Simulation summary

- BaAg2 in P6/mmm: mBEEF mean atomic volume 30.7 Å3/atom [expt.: BaAg2 (Imma): volume 28.16 Å³/atom (diffraction)]
- Lu2MgGeO6 in R3, biaxial ε∥ = -1.2%, (0001) plane: SevenNet-0 (machine-learned potential) mean atomic volume 11.4 Å3/atom
- CoNi3Cu2 in P3m1: MACE-MPA-0 (machine-learned potential) mean atomic volume 11.3 Å3/atom
- Ga3AlMn2Ti2 in I4mm: MACE-MPA-0 (machine-learned potential) mean atomic volume 14.8 Å3/atom
- LaKS2 in R-3m, under uniaxial strain of +1.5% in the [1-100] direction: DFT-r2SCAN mean atomic volume 29.4 Å3/atom [expt.: unstrained LaKS2 (R-3m): volume 28.79 Å³/atom (300 K, diffraction)]
- SnS2 in R-3m, biaxial ε∥ = +1.6%, (0001) plane: PET-MAD-S 1.6+D3(BJ) (machine-learned potential) mean atomic volume 23.4 Å3/atom
- Cu2MgS2Se in I-4m2: DFT-PBEsol mean atomic volume 19.6 Å3/atom
- Ga3SrSi in I4mm: MS-PBEl mean atomic volume 21.1 Å3/atom
- Hg3SbS4 in P-43m: DFT-PBEsol mean atomic volume 27.4 Å3/atom
- VNb3O10 in Pm: rVV10 mean atomic volume 13.9 Å3/atom
- NbCrSr2O6 in C2/m: DFT-PBEsol (remark: not the ground state) mean atomic volume 12.0 Å3/atom
- Ge2Sn4Se5Te in P3m1: SevenNet-l3i5 (machine-learned potential) mean atomic volume 27.6 Å3/atom
- SnIrCoTi in I-4m2: HISS mean atomic volume 14.5 Å3/atom
- WMoPtNi in Pmmm: HSEsol mean atomic volume 13.7 Å3/atom
- AgPtZrMg in F-43m: HISS+SOC mean atomic volume 17.9 Å3/atom
- Al2S3 in R-3c, at a pressure of 4 GPa: PET-MAD-S 1.6 (machine-learned potential) mean atomic volume 16.7 Å3/atom
- HfLi2Br6 in P-31m: PET-OMAD-S+D3(BJ) (machine-learned potential) mean atomic volume 24.2 Å3/atom
- Al3Cu2Co in C2/m: DFT-PBEsol mean atomic volume 12.3 Å3/atom
- Lu2S3 in C2/c: r2SCAN+D3(BJ) mean atomic volume 23.5 Å3/atom
- HgMg3S3Te in Pmm2: DFT-r2SCAN mean atomic volume 25.7 Å3/atom
- Na3H2At in I4/mmm, biaxial ε∥ = -1%, (001) plane: DFT-r2SCAN mean atomic volume 20.8 Å3/atom
- AlInB2N4 in Pm, under uniaxial strain of -1.5% in the [001] direction: DFT-r2SCAN mean atomic volume 9.0 Å3/atom
- Mg6SeTe5 in R3, biaxial ε∥ = +3%, (10-10) plane: PET-OMat-S (machine-learned potential) mean atomic volume 34.2 Å3/atom
- ScKTeSe in P1: DFT-HSE06 mean atomic volume 29.4 Å3/atom
- CoMo in P4/mmm: HSE12s mean atomic volume 12.3 Å3/atom
- SrMgIn4Pd2 in Immm: DFT (LDA) mean atomic volume 21.9 Å3/atom
- Ni4Fe in Immm, biaxial ε∥ = +1.5%, (100) plane: EAM (force field) mean atomic volume 10.8 Å3/atom
- Mg4HgSSe4 in R3m: SOGGA mean atomic volume 25.8 Å3/atom
- PtRh2Mo3 in P3m1: DFT-r2SCAN mean atomic volume 14.9 Å3/atom
- VZnN2 in R-3m: r2SCAN+D3(BJ)-ATM mean atomic volume 9.2 Å3/atom
- Ca2LiAsO in P4/mmm: PBEsol+D3 mean atomic volume 17.2 Å3/atom
- TiCsO6Cl in P312, biaxial ε∥ = -2.4%, (0001) plane: DFT-PBEsol mean atomic volume 14.7 Å3/atom